Computed values

According to GGA-PBEsol, Pb4CdTe5 (C2/m) has a volume of 32.1 Å³/atom. Experimentally, unstrained AlFe2B2 (Cmmm) has a volume of 9.28 Å³/atom (diffraction). According to GGA-PBEsol, AlFe2B2 MAB phase (+1.2% axial strain in the [100] direction) has a volume of 8.9 Å³/atom. According to r²SCAN, Zn2Ge2PAs3 (P1, #1) has a volume of 22.0 Å³/atom. According to PET-OMAD-S (machine-learned potential), ordered SnS0.5Se0.5 (P4/mmm, #123) has a volume of 25.0 Å³/atom. According to HSE06, TaCr4Al3 (P4/mmm) has a volume of 14.7 Å³/atom. According to HSE06+D3(BJ), C8H6Te2 (P21/c, #14) has a volume of 13.0 Å³/atom. At the GGA-PBEsol level, Co2PtCu4 (Imm2) shows a volume of 11.7 Å³/atom. According to PET-OMat-S (machine-learned potential), Ta2Ir5Mn (Amm2) has a volume of 14.9 Å³/atom. According to optB88-vdW, 2H-TaLiS2 (P63/mmc, #194) has a volume of 15.8 Å³/atom. In the lab, LaFeO3 (Pnma) shows a volume of 12.14 Å³/atom (275 K, diffraction). According to GAM, lanthanum ferrite (R-3c, #167) (remark: doubtful) has a volume of 12.8 Å³/atom. According to AM05, FePd3Co2 (Pmm2, #25) has a volume of 12.8 Å³/atom. At the r²SCAN level, TaZrSi (P-62m, #189) shows a volume of 17.9 Å³/atom. According to GGA-PBEsol, PdRuSi (P4/nmm, #129) has a volume of 14.3 Å³/atom. According to r²SCAN+SOC, ZnV7 (I4/mmm, #139) has a volume of 13.3 Å³/atom. According to GGA-PBEsol, BaZnGa2In (I-4m2) has a volume of 23.0 Å³/atom. According to r²SCAN, YIn5AlN7 (R3m) (-1% biaxial strain in the (0001) plane) has a volume of 12.1 Å³/atom. At the HSE12 level, Al6Pt2CoRu (P3m1, #156) shows a volume of 15.0 Å³/atom. According to r²SCAN, Ir3CoGe2 (P-6m2, #187) (under 2 GPa pressure) has a volume of 13.6 Å³/atom. At the HSE06 level, Pb2Hg2MgTe5 (Imm2, #44) shows a volume of 39.6 Å³/atom. According to GGA-PBEsol, Co4Ti3 (I4/mmm, #139) has a volume of 12.6 Å³/atom. According to MACE-MPA-0 (machine-learned potential), Fe3CrTe4 (P-43m, #215) has a volume of 24.3 Å³/atom. At the r²SCAN level, InLaCa2Si (I4mm, #107) (-0.5% (001) biaxial strain) shows a volume of 29.5 Å³/atom. When unstrained MnSn2 (I4/mcm) is measured, the volume is 20.13 Å³/atom (diffraction). According to SevenNet-l3i5 (machine-learned potential), MnSn2 (I4/mcm) (+0.8% uniaxial strain along [001]) has a volume of 19.9 Å³/atom. According to r²SCAN, ZnPdRuCa2 (Imm2, #44) has a volume of 20.7 Å³/atom. According to r²SCAN+D3(BJ), W3S2Se4 (P3m1, #156) (+1.5% axial strain in the [11-20] direction) has a volume of 20.4 Å³/atom. According to GFN1-xTB (tight binding), Si2C3 (C2/m) has a volume of 10.4 Å³/atom. At the HSE06+D3 level, C8H12S4 (P-1, #2) shows a volume of 11.4 Å³/atom. At the GGA-PBEsol level, ZnCr (Pm-3m, #221) shows a volume of 13.4 Å³/atom. Measurements on Ti5Te4 (I4/m) at ambient pressure find a volume of 21.65 Å³/atom (diffraction). According to PET-OMAD-S (machine-learned potential), Ti5Te4 (I4/m, #87) (under 1.5 GPa pressure) has a volume of 20.3 Å³/atom. At the PET-OMat-S (machine-learned potential) level, GdMnRuGe2 (I-4m2) (+2% biaxial strain in the (001) plane) shows a volume of 18.0 Å³/atom. At the r²SCAN level, Al2Mn7O6 (C2/m, #12) shows a volume of 12.2 Å³/atom. According to GGA-PBEsol, Ni2PtIr3 (P3m1, #156) has a volume of 13.3 Å³/atom.